First-principles data

| Compound | Symmetry | Method | V/N [Å³/atom] | measured |
|---|---|---|---|---|
| Pt1 Se2 | R-3m | rev-vdW-DF2 | 23 | Pt1 Se2 (P-3m1): volume 20.18 Å³/atom (diffraction) |
| Ag7Cd | Fmmm | rMS-RPBEl | 18 | - |